Simulation summary

HfTiS2Se2 (space group P3m1, trigonal), As replacing S (next to 3 Hf), 1 in 8; DFT-PBE; calculated energy separation between the highest filled and lowest empty states: 0.000 eV
ZrRe2 (space group P6_3/mmc, hexagonal), neutral vacancy on the Zr sublattice, 36-atom cell, Re-rich; DFT-PBEsol; formation enthalpy: 3.59 eV
rh-indium oxide(0001) surface, 7.4 Å film; HSE06@PBE; E_vac − E_VBM: 7.79 eV; vs experimental value: In2O3 (Ia-3): ionisation energy = 8.15 eV
pyrite palladium diselenide(100) surface, 9.3 Å film; PET-OMat-S (machine-learned potential); surface energy σ: 0.20 J/m^2
In2AlGaO6 (space group Cm, monoclinic); DFT-r2SCAN (remark: doubtful); m_h* (harmonic average over directions): 3.711 m_e
cinnabar mercury telluride(10-10) surface, 10.4 Å film; DFT-PBEsol; average nearest-neighbour interatomic distance: 2.740 angstrom; film thickness (nucleus to nucleus): 8.395 angstrom; shortest interatomic contact: 2.713 angstrom
MgCdCaO3 (space group C2/m, monoclinic); SevenNet-0 (machine-learned potential); θ_D^el: 387.4 K
wurtzite CdSe (space group P63mc), (10-10) surface, 11.4 Å film; DFT-PBE; E_vac − E_VBM: 5.71 eV; vs experimental value: CdSe (wurtzite, P63mc): ionisation energy = 6.62 eV (photothreshold)
α-quartz silica(0001) surface, 5.5 Å film; DFT-HSE06; electron affinity (EA): 4.49 eV; vs experimental value: SiO2 (amorphous): electron affinity = 0.9 eV (300 K, approximate)
HfNi2Si2 (space group I4/mmm, tetragonal), Zr replacing Hf, 1 in 5; DFT (LDA); electronic DOS in a window of about ±0.4 eV centered on the Fermi energy: 0.549 states/eV per atom
Sr2SeS (space group P4/mmm, tetragonal); DFT-PBE; highest Gamma-point phonon wavenumber of the calculated cell: 177.7 1/cm; enthalpy of mixing ΔH_mix from the Fm-3m end members SrS and SrSe: 14.31 meV per atom
Ge3Sn3N8 (space group C2, monoclinic); DFT-r2SCAN (remark: doubtful: it includes the strain energy of another functional's geometry); ΔE_f: 0.09 eV/atom
Cs2LiInCl4 (space group P4mm, tetragonal), Te replacing Cl (next to 1 Li), 1 in 16; SCAN; net spin magnetic moment per cell: 1 Bohr magnetons; maximum atom-resolved spin moment: 0.468 Bohr magnetons
1T-tin diselenide, two-dimensional (2D) nanosheet, 2 layers; HSEsol; electron affinity (EA): 5.27 eV; vs experimental value: SnSe2 (P-3m1): electron affinity = 5.18 eV (n-type)
lutetium monosulfide, (001)-cut slab, about 11 Å thick, with Y for the outermost Lu; DFT-PBE; work function: 2.46 eV
PtPdSi2 (space group Pmc2_1, orthorhombic); r²SCAN+D3(BJ)-ATM; electronic DOS in a window of about ±0.4 eV centered on the Fermi energy: 0.229 states/eV per atom
Zr4CN3 (space group C2/m, monoclinic), neutral C on the N site (site 2 of 2), 32-atom cell, from the pure elements; DFT-PBEsol; formation enthalpy: 2.44 eV
Mg3SSeTe(11-20) surface (space group P3m1, trigonal), 8.5 Å film; DFT-PBEsol; E_vac − E_VBM: 5.76 eV
ZnSn3O4 (space group I4mm, tetragonal), two-dimensional (2D) nanosheet, 3 layers; r²SCAN+D3(BJ)-ATM; m_h* (harmonic average over directions): 0.918 m_e
1T-titanium diselenide, two-dimensional (2D) nanosheet, 1 layer; optB88-vdW; work function: 5.52 eV
PbMgSe2 (space group R-3m, rhombohedral); SCAN; calculated VBM–CBM gap: 1.02 eV
MoSeTe (space group P-3m1); PBE+D3(BJ); volume per atom: 21.9 Å3/atom
PtPdSi (space group C2/m, monoclinic), Zn replacing Pd, 1 in 8; DFT-PBEsol; unit cell dimension a: 6.948 angstrom; b: 4.010 angstrom; c lattice constant: 6.964 angstrom; ⟨d⟩ from the doped site to its 10 NNs: 2.677 angstrom; ΔV_atom/V_atom: 0.333 %
bcc iron(001) surface (space group Im-3m, cubic), 8.5 Å film; DFT-PBE; average nearest-neighbour interatomic distance: 2.466 angstrom; film thickness (nucleus to nucleus): 7.224 angstrom; shortest interatomic contact: 2.456 angstrom
YSc2N3 (space group P-3m1, trigonal), neutral H interstitial, 24-atom cell, from the pure elements; PET-OMAD-S (machine-learned potential); formation enthalpy: 0.55 eV
potassium tetrachloropalladate(II) (space group P4/mmm, tetragonal), Sb replacing Pd, 1 in 4; DFT-PBEsol; substitution energy: 0.22 eV
TiWTaC3 (space group Pm, monoclinic), neutral vacancy on the Ta sublattice (site 1 of 2), 24-atom cell, from the pure elements; MACE-MPA-0 (machine-learned potential); formation enthalpy: 4.98 eV
RbSn4P3O12 (space group F-43c, cubic); DFT-PBEsol (remark: doubtful); m_h* (harmonic average over directions): 3.542 m_e
CoAl3(11-20) surface (space group R-3m, rhombohedral), 8.4 Å film; DFT (LDA) (remark: doubtful: it includes the strain energy of another functional's geometry); surface energy σ: 1.76 J/m^2
lead metastannate(110) surface (space group Cmcm, orthorhombic), 12.4 Å film; DFT-r2SCAN; calculated direct gap E_g,dir: 2.190 eV; vs experimental value: bulk PbSnO3 (Fd-3m): band gap = 2.8 eV (powder, UV-vis diffuse reflectance)
tungsten mononitride (space group P6_3mc, hexagonal), O replacing N, 1 in 18; DFT-PBEsol; electronic DOS in a window of about ±0.4 eV centered on the Fermi energy: 0.633 states/eV per atom
CoAg (space group R-3m), (10-10) surface, 6.3 Å film; DFT-PBE; work function: 4.52 eV